At the DFT (PBEsol) level, zinc-blende aluminium arsenide (space group F-43m) shows a computed band gap of 1.34 eV. In experiments on it, the band gap is 2.1 eV (zinc blende, photoresponse of surface barrier contact).

At the HSE06@PBE level, a freestanding sheet of ordered SnSe1.25S0.75 (space group Cm) (3 layers) shows a computed band gap of 1.41 eV.

At the SCAN level, Sn3Zn2Cd2GeO12 (space group R3) shows a computed band gap of 1.85 eV.

At the DFT (PBE) level, the (110) face of zinc-blende indium monophosphide (4.2 Å film) shows a computed band gap of 1.83 eV. When bulk InP (F-43m) is measured, the band gap is 1.3 eV (300 K).